Calculated properties

Q: What does r²SCAN give for FeRhS4 (P21/c)?
A: The ρ × λ (worst axis) is 24.0 ×10⁻¹⁶ Ω m² and the spin polarization of the current is 76 %.

Q: What does r²SCAN give for In₂Mg₃Sn₂ (C2/m)?
A: The Re ε_r at 633 nm wavelength is -4.2 and the absorptive part ε_2 of the complex permittivity for 633 nm light is 39.

Task: estimate the r²SCAN result for Na4PrEr3S8 (R-3m).
Answer: electron DOS mass m_de 1.1 m_e, effective conduction band density of states (300 K) 3e+19 cm⁻³, gap to the next-higher conduction band 0.00 eV, valence-band hole effective mass 1.1 m_e, hole DOS mass m_dh 2.1 m_e and N_V (300 K) 7.7e+19 cm⁻³

Q: What does r²SCAN give for LaMgPd₄Sc₂ (R3̄m)?
A: The Sc NQCC (absolute value) is 18.1 MHz, the position of the highest-frequency peak in the scandium NQR spectrum is 3.89 MHz, the electric field gradient V_zz at Mg is -0.29 ×10²¹ V/m², the (V_xx − V_yy)/V_zz at the Mg site is 0.00, the Mg NQCC (absolute value) is 1.40 MHz and the position of the highest-frequency peak in the magnesium NQR spectrum is 0.420 MHz.

Task: estimate the r²SCAN result for CN₂NaRb (P2/c).
Answer: r²SCAN bandgap excluding SOC 3.47 eV

Task: estimate the HSE result for CrN (I4/m).
Answer: theoretical band-gap energy 0.00 eV

Task: estimate the r²SCAN result for Ag₇Al₅Ba (Imm2).
Answer: σ_abs/V for a small spherical nanoparticle in water at λ = 400–700 nm 16 μm²/μm³ and σ_abs/V for a small spherical nanoparticle in water at λ = 700–1350 nm 3.7 μm²/μm³

Task: estimate the r²SCAN result for AlB₂Sc₂ (Cmmm).
Answer: spectral reflectance R(λ) at 450 nm 46 %, spectral reflectance R(λ) at 550 nm 45 %, spectral reflectance R(λ) at 633 nm 44 % and spectral reflectance R(λ) at 650 nm 44 %

Q: What does HSE give for K₃Nb₂O₉U (P3̄m1)?
A: The theoretical band-gap energy is 2.90 eV.

Task: estimate the r²SCAN result for Hf₃Pd₄Zn₄ (Immm).
Answer: unscreened plasma frequency 4.16 eV, RMS Fermi velocity 4.18 ×10⁵ m/s, product of electrical resistivity ρ and carrier mean free path λ 13.5 ×10⁻¹⁶ Ω m², smallest principal plasma frequency 2.50 eV, ω_p,max 4.80 eV and ρλ product along the best axis 10.2 ×10⁻¹⁶ Ω m²

Task: estimate the r²SCAN result for PSY (Pnma).
Answer: Pugh's ductility index (B/G) 1.53, P-wave velocity V_P 6.17 km/s, shear-wave speed c_s 3.64 km/s, average sound velocity 4.04 km/s, θ_Debye 443 K and minimum phonon thermal conductivity 1.0 W m⁻¹ K⁻¹

Q: What does r²SCAN+U give for F₇PuRb₃ (Cm)?
A: The volume magnetization μ_0M is 0.20 T.

Task: estimate the r²SCAN result for CuRh₄Ti₃ (P4/mmm).
Answer: elastic tensor component C11 310 GPa, elastic tensor component C12 130 GPa, elastic tensor component C13 188 GPa, elastic tensor component C33 243 GPa, elastic tensor component C44 85.1 GPa and elastic tensor component C66 11.0 GPa

Task: estimate the r²SCAN result for B₂LuRu₃ (P6/mmm).
Answer: theoretical band-gap energy 0.00 eV
Experiment gives B2LuRu3 (P6/mmm) a band gap of 0 eV (a metal, no gap).

Task: estimate the r²SCAN result for Li2MnTi2S6 (C2/m).
Answer: n(Mn 3d) per atom summed over filled states 5.3, band center ε_3d − E_VBM of occupied Mn states -3.09 eV, n(Ti 3d) per atom summed over filled states 2.6, n(S 3p) per atom summed over filled states 4.8 and band center ε_3p − E_VBM of occupied S states -3.34 eV

Task: estimate the r²SCAN+rVV10 shifted to the HSE06 gap result for CdGa4Sb4S (R3m).
Answer: refractive index in the long-wavelength limit 3.43, high-frequency dielectric constant 11.8, real part of the complex refractive index at 589 nm 4.26, long-wavelength birefringence 0.110, double refraction for 589 nm light 0.390 and direct absorption edge (α = 1 μm⁻¹) 0.95 eV